Computed values

Eu3InO (Pm-3m) by r²SCAN => volume per atom 26 Å³ per atom
monoclinic CrV₃C (C2/m) by OFR2 => volume per atom 11 Å³ per atom
tetragonal Al₂Au₂Tb (P4/nmm) by r²SCAN => volume per atom 19 Å³ per atom
monoclinic boron disulfide (P2₁/c) by r2SCAN+rVV10 => volume per atom 20 Å³ per atom
ZnInGaSe4 (I-4) by r2SCAN+rVV10 => volume per atom 25 Å³ per atom
monoclinic Ta₃Li₂N₅ (C2/m) by r²SCAN => volume per atom 10 Å³ per atom
orthorhombic AgPt₂Ca₂ (Immm) by r²SCAN => volume per atom 22 Å³ per atom
monoclinic W₁₈Si₃₆C (Pm), no spin by r²SCAN => volume per atom 13 Å³ per atom
cubic ZnCd₃S₄ (P4̄3m) by r2SCAN+rVV10 => volume per atom 23 Å³ per atom
orthorhombic VYO₃ by HSE => volume per atom 11 Å³ per atom [observed: volume = 11.14 Å³/atom (diffraction)]
orthorhombic Pb₃NaTe₄ (Cmmm) by r2SCAN+rVV10 => volume per atom 33 Å³ per atom
Tl3MnO4 (P63) by r2SCAN+U => volume per atom 21 Å³ per atom
trigonal Zn₂MgN₂ (P3̄m1) by r²SCAN => volume per atom 11 Å³ per atom
Y3InN2 (P63/mmc) by r2SCAN+rVV10 => volume per atom 19 Å³ per atom
rhombohedral dibismuth tritelluride (R3̄m) by HSE06+D3 => volume per atom 32 Å³ per atom [observed: volume = 33.87 Å³/atom (diffraction)]
orthorhombic HfLi₂Cs₂Se₄ (C222) by r2SCAN+rVV10 => volume per atom 31 Å³ per atom
triclinic Cd₈HgMg₇Te₈Se₈ (P1) by HSEsol => volume per atom 30 Å³ per atom
cubic Al₄GdLa (F4̄3m) by r²SCAN => volume per atom 21 Å³ per atom
rhombohedral AuCu₆ (R3̄m) by r²SCAN => volume per atom 12 Å³ per atom
hexagonal GaCr₂N (P6₃/mmc) by r²SCAN => volume per atom 12 Å³ per atom
tetragonal Sn₂Cu₄Ca (I4/mcm) by r²SCAN => volume per atom 18 Å³ per atom
rhombohedral RhNdBr (R3̄m) by rev-vdW-DF2 => volume per atom 28 Å³ per atom
monoclinic HgCu₂SiTe₂Se₂ (C2) by r2SCAN+rVV10 => volume per atom 25 Å³ per atom
orthorhombic InDy₂Te (Cmcm) by r²SCAN => volume per atom 28 Å³ per atom